Calculated properties

At the DFT (PBEsol) level, Hf3Pt2PdAl3 (P-62m) shows a calculated E_gap of 0.00 eV.
According to MACE-MPA-0 (machine-learned potential), Ru3OsTe4Se4 (C2/m) (-0.75% uniaxial strain along [100]) has a strain energy of 0.386 meV/atom and a uniaxial stress (tension positive) of -0.769 GPa.
According to SG4, Sc2Ge2O5 (P-3m1) (remark: doubtful: the k-mesh, or the interpolation on it, may be too coarse) has a photon energy at which the absorption coefficient reaches 10 μm⁻¹ of 2.221 eV.
At the TM level, cubic barium zirconium oxide shows a mean atomic volume of 14.9 Å3/atom. In experiments on it, the volume is 14.73 Å³/atom (diffraction).